{"compound": "HgIn4As4S", "space_group": "R3m", "method": "DFT-PBEsol", "formation energy from the elements [eV per atom]": -0.20}
{"compound": "2H-SnS2", "space_group": "P-3m1, #164", "experiment": "highest zone-centre phonon = 339 cm⁻¹ (single crystal, room-temperature far-infrared reflectivity)", "method": "rev-vdW-DF2", "remark": "without LO-TO splitting", "highest optical phonon frequency at Γ [cm^-1]": 329}
{"compound": "C8H10", "space_group": "P2_1/c, #14", "system": "at 3 GPa", "method": "revTPSS", "calculated E_g^dir [eV]": 4.213}
{"compound": "Mn3Si", "space_group": "Fm-3m", "experiment": "formation enthalpy = -114 kJ/mol (298 K)", "method": "RPA@PBEsol", "remark": "doubtful: it includes the strain energy of another functional's geometry", "formation energy from the elements [eV per atom]": -0.32}
{"compound": "WRu5", "space_group": "P-62m", "system": "on the lattice of WAu5", "method": "DFT-PBEsol", "mean nearest-neighbour (NN) spacing [Å]": 2.827, "average of the 12 shortest interatomic distances from the Ru site [Å]": 2.864}
{"compound": "BClBrI", "space_group": "P2_1/m, #11", "system": "+1% biaxial strain in the (010) plane", "method": "HSE06+D3", "V/N [Å^3/atom]": 37.2}
{"compound": "Sn3Pb3STe5", "space_group": "Cm, #8", "system": "-0.8% biaxial strain in the (001) plane", "method": "DFT-HSE06", "calculated E_g^dir [eV]": 0.588, "ΔE vs. the undeformed cell [meV atom⁻¹]": 0.887, "mean in-plane stress σ_∥ (positive = tensile) [GPa]": -0.555}
{"compound": "KBaGeO3F", "space_group": "P-6m2", "method": "DFT-PBEsol", "remark": "doubtful", "hole effective mass (harmonic mean over directions) [m₀]": 1.623}